{"compound": "IrCu", "space_group": "P6̄m2", "system": "(112̄0) facet, 8.0 Å thick film", "method": "PBEsol", "specific surface energy [J/m^2]": 2.5}
{"compound": "HfSSe", "space_group": "C2/m", "method": "PET-OMat-S+D3(BJ) (machine-learned potential)", "atomic volume [Å3/atom]": 23}
{"compound": "GeBi₂Te₄", "space_group": "R3̄m", "system": "sheet, N = 2 layers", "method": "rev-vdW-DF2", "electron affinity χ [eV]": 4.4}
{"compound": "matlockite-type bismuth oxyiodide", "system": "sheet, layer count 1", "method": "r2SCAN+D3(BJ)", "energy of cleavage [J/m^2]": 0.3}
{"compound": "rubidium", "space_group": "P1", "system": "neutral V_{Rb} center (site 1 of 8), supercell size: 24 atoms", "method": "PBE", "density of states N(E) averaged over approximately E_F ± 0.4 eV [states/eV per atom]": 0.902}
{"compound": "TaVC", "space_group": "P3m1", "method": "PBEsol", "lattice parameter a [angstrom]": 2.997, "unit-cell edge length c [angstrom]": 4.700, "calculated density [g/cm^3]": 11.08, "mean distance to the closest neighbouring atom [angstrom]": 2.079, "minimum distance between any two atoms [angstrom]": 2.037}
{"compound": "wurtzite GaP", "space_group": "P63mc", "system": "(10-10) surface, 10.1 Å film", "method": "PBE", "electron affinity χ [eV]": 3.8, "lab value": "GaP (cubic, F-43m): electron affinity 3.8 eV"}
{"compound": "calcium carbide", "space_group": "Cmcm", "method": "PBE", "atomic volume [Å3/atom]": 13, "lab value": "CaC2 (P-1): volume 16.32 Å³/atom (diffraction)"}
{"compound": "B₂PN", "space_group": "P4̄m2", "system": "O_{P} center, substituted fraction x = 1/8", "method": "r2SCAN", "lattice parameter a [angstrom]": 2.834, "unit-cell edge length c [angstrom]": 4.249, "avg. dopant–NN distance (4 neighbors) [angstrom]": 1.926, "change in cell volume per atom [%]": -2.022}
{"compound": "bismuth oxytelluride", "space_group": "I4/mmm", "method": "PBE+D4", "remark": "doubtful: it includes the strain energy of another functional's geometry", "E_form [eV/atom]": -1.0}
{"compound": "TiRuGe₂O₈", "space_group": "Imm2", "method": "r2SCAN", "harmonic mean of the directional hole effective masses [m0]": 1.766, "max. atomic spin moment m_s [Bohr magnetons]": 1.481}
{"compound": "Au₂Al", "system": "(001) film, ~9 Å thick", "method": "revPBE", "density of states N(E) averaged over approximately E_F ± 0.2 eV [states/eV per atom]": 0.311}
{"compound": "zinc-blende HgSe", "space_group": "F-43m", "method": "r2SCAN", "lattice parameter a [angstrom]": 6.183, "lab value": "a = 6.085 Å (zincblende, 293 K)"}
{"compound": "wurtzite Si₀.₅Ge₀.₅", "system": "(112̄0) facet, slab thickness 5.9 Å, H-passivated", "method": "PBEsol", "valence band maximum below the vacuum level [eV]": 5.1}
{"compound": "TaNb₂HfC₃", "space_group": "R3m", "system": "(112̄0) facet, 4.8 Å thick film", "method": "PBE", "mean distance to the closest neighbouring atom [angstrom]": 2.108, "height difference between the highest and lowest nuclei in the film [angstrom]": 3.367, "minimum distance between any two atoms [angstrom]": 2.010}
{"compound": "AgAuPb₈", "space_group": "C222", "method": "SevenNet-l3i5 (machine-learned potential)", "max. Γ phonon freq. (computed cell) [1/cm]": 93.12}